DFT results

Pd2Au in I4/mmm, tetragonal by r2SCAN+SOC → volume 16 A^3/atom
Ca2LaTaO6 in C2/m, monoclinic, +1.12% shear strain between [100] and [010] by r²SCAN → avg. NN distance rNN 2.101 angstrom, minimum distance from Ca to its nearest neighbors 2.336 angstrom, longest Ca–neighbour distance in the first coordination sphere 2.423 angstrom
B2 PdCu in Pm-3m, cubic by HISS → N(E) within ~0.2 eV of EF 0.164 states/eV per atom, average vF 12.30 10⁵ m/s
CdHgZn2S4 in P-42m by Stillinger-Weber (force field) (remark: without LO-TO splitting) → highest-frequency Γ mode without LO–TO splitting 445 cm-1
Ba2GaTaO6 in Fm-3m, cubic by G0W0+BSE → lowest direct exciton binding energy 1.010 eV, n at 589 nm including e–h interaction 2.114
Mg2Zn2SSe3 in P3m1, trigonal, -2% uniaxial strain along [11-20] by r²SCAN → E(ε) − E(0) 1.930 meV atom⁻¹, uniaxial stress (+ tensile, − compressive) -1.324 GPa
Ag3PO4 in P-3m1, trigonal by HSE06 → calculated Eg (direct) 2.446 eV
MgZn4Te5 in I-4m2, tetragonal by SCAN → CBM effective mass 0.12 m_e
NbCo in P4/mmm, tetragonal by rVV10 → volume 15 A^3/atom
TiNiRu5 in P4/mmm by HSE06 (remark: without LO-TO splitting) → highest-frequency Γ mode without LO–TO splitting 310 cm-1
V6CoPd in Pm-3, cubic by BEEF-vdW → N(E) within ~0.2 eV of EF 1.409 states/eV per atom
Ta2TiWC3 in R3m by GGA-PBEsol → volume 12 A^3/atom
K3LuV2O8 in P-3m1 by HSE06 → volume 16 A^3/atom [observed: volume = 16.07 Å³/atom (293 K, diffraction)]
Na2ScInI4Br2 in P-1, triclinic by GGA-PBEsol → heat of formation -1.3 eV/atom
Ba3La4O9 in R-3, rhombohedral by rVV10 → calculated Eg 2.6 eV
CrRh2Sn in I4/mmm, +2% uniaxial strain along [110], other dimensions held by GGA-PBEsol → calculated Eg 0.0 eV
CuInSiTe4 in I-4, tetragonal by MACE-MPA-0 (machine-learned potential) → GH 14.17 GPa, Hill-averaged Young's modulus 36.27 GPa, elastic tensor component C11 38.38 GPa, elastic tensor component C12 16.55 GPa, elastic tensor component C13 24.42 GPa, elastic tensor component C33 43.81 GPa
Ca2Pt2Sn in Immm, orthorhombic by HSE06 (remark: without LO-TO splitting) → highest-frequency Γ mode without LO–TO splitting 202 cm-1
HfAu2Al in Fm-3m, cubic by N12 → volume 18 A^3/atom
Co2FeSi in Fm-3m, +1.5% biaxial strain in the (001) plane by rSCAN → N(E) within ~0.2 eV of EF 0.196 states/eV per atom, average vF 8.212 10⁵ m/s, spin polarization P close to the Fermi level 47.77 %, maximum spin magnetic moment on a single atom 3.104 Bohr magnetons [observed: unstrained Co2FeSi (L2_1 full Heusler, Fm-3m): ordered moment = 2.6 μB (for Fe, 300 K, XMCD at L2)]
Zn2STe in R3m, rhombohedral by HSE06 → calculated Eg (direct) 1.271 eV
CaCuPtSi2 in I-4m2, tetragonal by LDA → N(E) within ~0.2 eV of EF 0.452 states/eV per atom
Zr3V3C5N in P4/mmm by HSE12 → N(E) within ~0.4 eV of EF 0.198 states/eV per atom, maximum spin magnetic moment on a single atom 1.247 Bohr magnetons
SnPb2SiO8 in Immm, orthorhombic by PET-OMAD-S (machine-learned potential) → volume 12 A^3/atom
AuMg4 in I4/mmm, tetragonal by r2SCAN+SOC (remark: doubtful: it includes the strain energy of another functional's geometry) → heat of formation -0.3 eV/atom
Ca2BaTe3 in P-3m1 by HSE06+BSE → n at 589 nm including e–h interaction 2.941
Bi2S2Se in Pnnm, orthorhombic by PET-OMat-S (machine-learned potential) → heat of formation -0.3 eV/atom
BaAg2Sn2 in I4/mmm, tetragonal by SevenNet-l3i5 (machine-learned potential) → volume 28 A^3/atom [observed: volume = 26.26 Å³/atom (diffraction)]
MgRuPdIn in F-43m, cubic, -2.4% biaxial strain in the (111) plane, other dimensions held by optB88-vdW → N(E) within ~0.2 eV of EF 0.426 states/eV per atom, average vF 5.433 10⁵ m/s, E(ε) − E(0) 19.85 meV atom⁻¹, mean in-plane stress (negative in compression) -8.488 GPa
ScInSe2 in P63/mmc, hexagonal, -1% biaxial strain in the (0001) plane by r²SCAN → E(ε) − E(0) 1.489 meV atom⁻¹, mean in-plane stress (negative in compression) -0.956 GPa
Ga in Cmcm by HSE06 (remark: without LO-TO splitting) → highest-frequency Γ mode without LO–TO splitting 195 cm-1 [observed: Ga (Cmce): highest zone-centre phonon = 246 cm⁻¹ (Raman scattering)]
BaBiO2I in I4mm, tetragonal by GGA-PBEsol → harmonic average of the effective mass of holes over crystal directions 1.663 m_e, GH 22.54 GPa, Hill-averaged Young's modulus 57.12 GPa, elastic tensor component C11 93.14 GPa, elastic tensor component C12 38.82 GPa